Al₄InScN₆ (Cm), biaxial ε∥ = -0.75%, (010) plane by DFT (PBEsol) => longest distance from N to its first shell of neighbours 2.185 Å, strain normal to the (010) plane 0.633 %
Al₃InB₄N₈ (Pmm2) by DFT-LDA (remark: doubtful: it includes the strain energy of another functional's geometry) => formation energy -0.69 eV/atom
trigonal tellurium (P3₂21), -1.5% strain applied along the [1-100] axis by DFT-LDA (remark: without LO-TO splitting) => highest zone-center phonon frequency 124 cm-1; vs lab value: unstrained Te (crystalline tellurium, P3121): highest zone-centre phonon = 142 cm⁻¹ (Raman scattering)
Sc₂GeSiO₇ (Cm) by mBJ => mean electron effective mass 3.01 m_e
GaAlIn₄Se₃S₃ (Cm), biaxial ε∥ = -2%, (001) plane by PBE+D3(BJ) => longest distance from Se to its first shell of neighbours 2.701 Å, strain normal to the (001) plane 4.516 %
CrTiHf₂N₄ (P2/m), biaxial ε∥ = +1%, (100) plane by DFT (PBE) => longest distance from N to its first shell of neighbours 2.240 Å, strain normal to the (100) plane -0.756 %
Cu₂Ba₂CS (P-6m2) by DFT (PBEsol) => density of states within about 0.2 eV of the Fermi level 0.320 states/eV per atom
ZnCd₃Te₂Se₂ (Cmm2), biaxial ε∥ = -0.5%, (010) plane by PET-OMat-S (machine-learned potential) => volume 31.1 Å³/atom
Al5P3As2 (Imm2) by r2SCAN meta-GGA => computed smallest direct gap 1.674 eV
CaSeS (Cc) by DFT-LDA => shear modulus (Hill average) 24.58 GPa, Young's modulus (Hill average) 64.07 GPa
NiAs-type aluminium arsenide (P6₃/mmc) by GFN1-xTB (tight binding) (remark: doubtful: it relaxed to a cell whose proportions differ from the given one's by over 8%) => energy relative to the zinc blende structure -41.13 meV/atom
MoNiCa₄O₈ (Cmmm) by PBE+U => volume 12.8 Å³/atom
Cu2ZnSnS4 (I-4), +1% uniaxial strain along [001] by PET-OMat-S (machine-learned potential) => volume 20.4 Å³/atom; vs lab value: unstrained Cu2ZnSnS4 (I-4): volume = 20.02 Å³/atom (293 K, diffraction)
NbZrHfS₆ (P3m1), biaxial ε∥ = +1.2%, (0001) plane by PBE+D3(BJ) => volume 20.9 Å³/atom
NiRu₂ (Cmme), in the Fe₂Ni lattice by DFT-LDA => density of states within about 0.2 eV of the Fermi level 1.521 states/eV per atom
Lu3FeB7 (Cmcm) by DFT (PBE) => largest spin moment on one atom 0.000 μB
NbCu₃Se₃S (R3m) by DFT-LDA => hole mass (harmonic mean over directions) 0.568 m_e
NbTa₂N₃ (P3) by DFT (PBE) => density of states within about 0.4 eV of the Fermi level 0.112 states/eV per atom
V5B2Si (I4/mcm), -1% biaxial strain in the (001) plane by r2SCAN meta-GGA => lattice constant a 5.700 Å, lattice constant c 10.77 Å, density 5.779 g/cm³, mean distance to the nearest neighbour 2.164 Å, shortest distance from V to its first shell of neighbours 2.216 Å, longest distance from V to its first shell of neighbours 2.692 Å; vs lab value: unstrained V5B2Si (T2, I4/mcm): a = 5.81, c = 10.79 Å (X-ray powder diffraction)
In2AlN3 (Imm2), -3.6% uniaxial strain along [001] by DFT (PBE) => energy relative to the unstrained cell 5.122 meV/atom, uniaxial stress, positive in tension -2.967 GPa
W₂GeSiO₈ (P3m1) by DFT (PBE) (remark: doubtful: it includes the strain energy of another functional's geometry) => formation energy -1.67 eV/atom
BiGaNb (Cc) by PET-OMat-S (machine-learned potential) => bulk modulus 87 GPa
MnVBi2Br2 (Pm) by DFT (PBEsol) (remark: not the ground state) => formation energy -0.16 eV/atom
AlScLa₂O₆ (P4/mmm), under an applied pressure of 4.5 GPa by vdW-DF => computed band gap 3.14 eV
Zr₃HfO₈ (C222), biaxial ε∥ = +2.25%, (001) plane by DFT (PBE) => mean electron effective mass 0.69 m_e
vacancy-ordered double perovskite rubidium hexachlorotellurate(IV), biaxial ε∥ = -1.2%, (001) plane by AM05 => energy relative to the unstrained cell 0.479 meV/atom, mean in-plane stress, positive in tension -0.200 GPa
NbPI (P-6m2) by PW91 => computed band gap 0.00 eV
Al₂InN₃ (P6₃mc), [1-100], [0001] shear strain component = +3.38% by DFT (PBEsol) => mean distance to the nearest neighbour 1.923 Å, shortest distance from N to its first shell of neighbours 1.870 Å, longest distance from N to its first shell of neighbours 2.184 Å
HgCl (dimercury dichloride) (I4/mmm), biaxial ε∥ = -1%, (100) plane by r2SCAN+D3(BJ) => computed band gap 2.69 eV; vs lab value: unstrained HgCl (I4/mmm): band gap = 3.5 eV
SnSi₃O₈ (C2) by SevenNet-0 (machine-learned potential) => lowest optical phonon at the zone centre (negative if imaginary) 66.97 cm⁻¹
4H diamond (carbon) by SevenNet-0 (machine-learned potential) => volume 5.7 Å³/atom; vs lab value: C (Fd-3m): volume = 5.67 Å³/atom (diffraction)
Mg3ReH7 (P63/mmc) by DFT (PBEsol) => volume 9.6 Å³/atom